{"formula": "Nb3W", "sg": "Pm-3n", "xc": "DFT-PBE", "computed band gap [eV]": 0.00}
{"formula": "orthorhombic K2PtSb2", "sg": "Cmmm", "xc": "DFT-HSE06", "computed band gap [eV]": 0.00}
{"formula": "trigonal GeMo2N8Si3", "sg": "P3m1", "xc": "DFT-HSE06", "computed band gap [eV]": 1.74}
{"formula": "LuBiCl6", "sg": "P312", "xc": "DFT-HSE06", "computed band gap [eV]": 5.13}
{"formula": "cubic AsPPt", "sg": "P213", "xc": "DFT-HSE06", "computed band gap [eV]": 1.12}
{"formula": "CsGeI3", "sg": "R3m", "xc": "DFT-r2SCAN", "computed band gap [eV]": 1.14, "measured": "band gap = 1.6 eV"}
{"formula": "rhombohedral Ba2O6SrW", "sg": "R-3", "xc": "DFT-HSE06", "computed band gap [eV]": 4.47}
{"formula": "tetragonal CdCsCuSe2", "sg": "I-4m2", "xc": "DFT-HSE06", "computed band gap [eV]": 2.04}
{"formula": "hexagonal barium titanium selenide (BaTiSe3)", "sg": "P63mc", "xc": "DFT-HSE06", "computed band gap [eV]": 0.09, "measured": "BaTiSe3 (P31c): band gap = 0.2 eV (lowest absorption edge in polarised infrared transmission)"}
{"formula": "monoclinic dirubidium chromate (Rb2CrO4)", "sg": "C2/m", "xc": "DFT-HSE06", "computed band gap [eV]": 4.45}
{"formula": "KZnHfF7", "sg": "Cmcm", "xc": "DFT-PBE", "computed band gap [eV]": 5.57}
{"formula": "anticotunnite dirubidium sulfide", "xc": "evGW0", "computed band gap [eV]": 4.11}
{"formula": "rhombohedral sodium fluoride (NaF)", "sg": "R3m", "xc": "DFT-HSE06", "computed band gap [eV]": 8.33, "measured": "NaF (Fm-3m): band gap = 11.5 eV (approximate)"}
{"formula": "BaPbSe2", "sg": "R-3m", "xc": "r2SCANh", "computed band gap [eV]": 2.43}
{"formula": "Cs2NiO4", "sg": "Pnma", "xc": "DD-r2SCANH with spin-orbit coupling", "computed band gap [eV]": 3.80}
{"formula": "monoclinic Na4NiP4Pd", "sg": "C2/m", "xc": "DFT-HSE06", "computed band gap [eV]": 0.97}
{"formula": "monoclinic O7Te3", "sg": "C2", "xc": "DFT-HSE06", "computed band gap [eV]": 3.65}
{"formula": "rhombohedral AgB2O6Pa", "sg": "R-3", "xc": "DD-r2SCANH with spin-orbit coupling", "computed band gap [eV]": 5.19}
{"formula": "K4Hg2I3Br5", "sg": "P1", "xc": "DFT-HSE06", "computed band gap [eV]": 3.23}
{"formula": "Hg3Re2O8S2", "sg": "R-3m", "xc": "DFT-HSE06", "computed band gap [eV]": 4.87}
{"formula": "rhombohedral F6HgSn", "sg": "R-3", "xc": "DFT-r2SCAN", "computed band gap [eV]": 3.17}
{"formula": "rhombohedral lithium hexafluoroarsenate(V) (LiAsF6)", "sg": "R-3", "xc": "DFT-HSE06", "computed band gap [eV]": 8.37}
{"formula": "cubic B4CuS2", "sg": "F23", "xc": "r2SCANh", "computed band gap [eV]": 2.46}
{"formula": "AgRhP2Se6", "sg": "C2/c", "xc": "GW (G0W0 from r2SCAN)", "computed band gap [eV]": 1.90}